Simulation summary

| formula | space group | system | experiment | theory | remark | atomic volume [A^3/atom] |
|---|---|---|---|---|---|---|
| TaNbPt2S6Se2 | Cm | - | - | r2SCAN+D3(BJ) | - | 19.5 |
| Zr<sub>2</sub>Cu<sub>3</sub>Ga | R-3m | - | - | PET-OMat-S (machine-learned potential) | - | 15.7 |
| YSc<sub>2</sub>InN<sub>4</sub> | Pmm2 | under biaxial strain of -2% in the (010) plane | - | DFT-PBEsol | - | 12.0 |
| ordered Sn<sub>0.25</sub>Ge<sub>0.75</sub>S<sub>2</sub> | P-4 | - | - | DFT-PBEsol | - | 24.5 |
| V<sub>2</sub>Te | P4/nmm | - | - | rVV10 | - | 18.8 |
| SnPbGe2Si8 | P1 | - | - | DFT (r2SCAN) | - | 22.9 |
| GaAl<sub>2</sub>N<sub>3</sub> | Imm2 | at 6 gigapascals | - | DFT-PBEsol | - | 10.5 |
| ordered InP<sub>0.2</sub>As<sub>0.8</sub> | Imm2 | - | - | DFT-PBEsol | - | 27.7 |
| Mg<sub>2</sub>Pb<sub>2</sub>SnS<sub>5</sub> | R3m | +1.2% uniaxial strain parallel to [0001] | - | r2SCAN+rVV10+SOC | - | 22.4 |
| SrMgZnAl | F-43m | at 1.5 GPa | - | WC | - | 22.1 |
| chalcopyrite ZnGeSb2 | I-42d | - | - | DFT (r2SCAN) | - | 28.5 |
| post-perovskite MgSiO<sub>3</sub> | - | - | MgSiO3 (Pbca): volume = 10.43 Å³/atom (diffraction) | mBEEF | - | 8.1 |
| La<sub>2</sub>ScAu | P4mm | - | - | PET-OMat-S (machine-learned potential) | - | 28.3 |
| Ag5Al | P4/mmm | at 1.5 GPa | - | AM05 | - | 16.2 |
| ScZn3 | P63/mmc | - | - | MACE-MPA-0 (machine-learned potential) | - | 16.5 |
| InGaAlBN<sub>4</sub> | I-4 | - | - | SCAN | - | 10.4 |
| Rh<sub>7</sub>Co | Fm-3m | - | - | optB86b-vdW | not the ground state | 13.5 |
| Ruddlesden-Popper Ba<sub>2</sub>SnO<sub>4</sub> | - | - | volume = 16.17 Å³/atom (diffraction) | DFT (r2SCAN) | - | 16.5 |
| BaAs<sub>2</sub>P | C2/m | - | - | DFT (LDA) | - | 25.3 |
| In<sub>2</sub>AlGaN<sub>3</sub>Sb | Pm | - | - | DFT (r2SCAN) | - | 16.9 |
| K<sub>2</sub>MgH<sub>3</sub>F | Immm | at 6 gigapascals | - | r2SCAN+D4 | - | 13.2 |
| LaYGaSi | F-43m | - | - | HSE12 | - | 24.1 |
| Ga<sub>2</sub>S<sub>3</sub> | R-3 | - | Ga2S3 (Cc): volume = 21.34 Å³/atom (294 K, diffraction) | DFT (r2SCAN) | - | 18.7 |
| TiPtNiZn | I-4m2 | -2.25% uniaxial strain parallel to [100] | - | hybrid DFT (HSE06) | - | 13.5 |
| LuSc2AlO6 | R3 | - | - | DFT-PBEsol | - | 11.2 |
| Ti<sub>2</sub>AgCu | P4mm | - | - | LAK | - | 16.3 |
| SrMgZn2Ge2 | P-3m1 | -1.6% biaxial strain in the (0001) plane | - | DFT-PBEsol | - | 19.9 |
| In<sub>2</sub>LuAlS<sub>6</sub> | R3 | - | - | DFT-PBEsol | - | 20.9 |
| Ni<sub>6</sub>Ga<sub>4</sub>AlIn | I4/mmm | - | - | DFT-PBEsol | - | 12.4 |
| Ti<sub>4</sub>Pt<sub>4</sub>PbSi<sub>3</sub> | I-42m | - | - | DFT (r2SCAN) | - | 17.8 |
| YSn2N3 | P-3m1 | - | - | HISS | - | 14.1 |
| LaCN<sub>2</sub>Cl | P2<sub>1</sub>/m | - | volume = 15.92 Å³/atom (diffraction) | DFT (r2SCAN) | - | 16.1 |